formula	space group	system	method	remark	result	measured
monoclinic lanthanum orthoborate	-	+2% uniaxial strain along [001]	PET-MAD-S 1.6 (machine-learned potential)	-	volume 13 Å3/atom	unstrained LaBO3 (P21/m): volume 12.86 Å³/atom (diffraction)
Ge2N2O	Imm2	-	PBEsol	-	computed smallest valence-to-conduction band gap at the same k-point 3.066 eV	-
PbGeSi2O8	C2	-	LDA	-	computed smallest valence-to-conduction band gap at the same k-point 1.945 eV	-
zinc manganese oxide (ZnMn<sub>2</sub>O<sub>4</sub>)	No. 70	-	r2SCAN	-	magnetization M 0.0 μ_B/atom	-
copper bismuth telluride CuBiTe<sub>2</sub>	No. 156	-	PET-OMat-S (machine-learned potential)	-	minimum optical phonon frequency ω<sub>min</sub> at the Γ point (imaginary modes negative) 12.87 cm-1	-
cesium copper zirconium fluoride Cs<sub>2</sub>Cu<sub>3</sub>ZrF<sub>12</sub>	No. 166	-	LDA	doubtful: it includes the strain energy of another functional's geometry	E<sub>form</sub> -2.6 eV/atom	-
lithium beryllium arsenide LiBeAs	No. 129	+2.25% biaxial strain in the (110) plane	GW (G0W0@PBE)	-	computed smallest valence-to-conduction band gap at the same k-point 2.060 eV	-
CuC<sub>5</sub>N<sub>3</sub>H<sub>4</sub>S	No. 4	at 2 GPa	r2SCAN+D3(BJ)	-	computed smallest valence-to-conduction band gap at the same k-point 1.420 eV	-